Calculated properties

Sr3RhIn3Sn2 (space group P31m, #157), neutral Sr-site vacancy, 27 atoms per supercell / rev-vdW-DF2 (remark: doubtful: the average over energy may be far from the value at the Fermi level itself, and can even change the other way) / electronic density of states near the Fermi level (within about 0.4 eV): 0.597 states/eV per atom
Sr2ZnIn2 (space group C2/m, #12), neutral In-site vacancy (next to 2 Zn), 30 atoms per supercell / HSE06 / electronic density of states near the Fermi level (within about 0.4 eV): 0.543 states/eV per atom
NbMoCr4 (space group F-43m, #216) / MS-PBEl / electronic density of states near the Fermi level (within about 0.4 eV): 1.179 states/eV per atom
powellite (calcium molybdate), (001) surface plane, d_slab = 11.3 Å / revTPSS / ionisation energy: 7.37 eV
beta-cristobalite-type GeO2 (space group I-42d), (110) surface, 9.0 Å film / PBEsol / γ_surf: 1.51 J m-2
MnGa12 (space group Im-3, #204), (001) surface plane, d_slab = 11.2 Å / HSE06 (remark: doubtful) / work function φ: 4.12 eV
InAl2N3 (space group Cc, #9), (010) surface plane, d_slab = 4.9 Å / r2SCAN / electron affinity χ: 3.82 eV
A15 triniobium tin, Co substituting for Nb, substitution level 1/24 / PBEsol / substitution energy E_sub: 0.27 eV
ZrSn3Se8 (space group P-1), Cl substituting for Se (site 1 of 4), 1 in 16 / MS-PBEl (remark: doubtful: it includes the strain energy of another functional's geometry) / substitution energy E_sub: -1.09 eV
ordered W0.5Mo0.5Se1.5Te0.5 (space group P-3m1, #164), Bi substituting for Te, substitution level 1/8 / r²SCAN+rVV10 (remark: doubtful: the moment doesn't fit the electron count, so bands are partly filled on this k-mesh) / total magnetic moment per cell: 0.875 μ_B / maximum local spin moment: 0.100 μ_B
AgGaTe2 (silver gallium telluride) (space group I-42d, #122) / HSE06 / calculated largest energy gap near the Fermi level: 1.188 eV / calculated E_LUMO − E_HOMO: 1.188 eV; vs experiment: band gap 1.32 eV (chalcopyrite, direct)
Cd2ZnS2Te (space group Imm2), (100) surface, 6.2 Å film / HSE06 (remark: doubtful: the cells may differ in a second way, such as a distortion that only some of them made, so their differences needn't come from the stated change) / calculated band gap Eg: 2.34 eV
Pb5SnSeS5 (space group Pm) / r²SCAN-L (remark: doubtful: it includes the strain energy of another functional's geometry) / formation energy referenced to the P2/m phases of Pb5SnS6 and Pb5SnSe6: 0.400 meV per atom
orthorhombic SiSe2 (space group Ibam) / PET-OMat-S+D3(BJ) (machine-learned potential) / mean atomic volume: 27.1 Å^3/atom; vs experiment: volume 28.25 Å³/atom (diffraction)
SnS (tin(II) sulfide) (space group Cmc2_1, #36) / r2SCAN (remark: doubtful: it includes the strain energy of another functional's geometry) / formation enthalpy: -0.50 eV atom⁻¹; vs experiment: SnS (Pnma): formation enthalpy -100 kJ/mol (298 K)
BaIr (space group P6_3/mmc, #194), (11-20) surface plane, d_slab = 10.9 Å / HSE06 / work function φ: 2.26 eV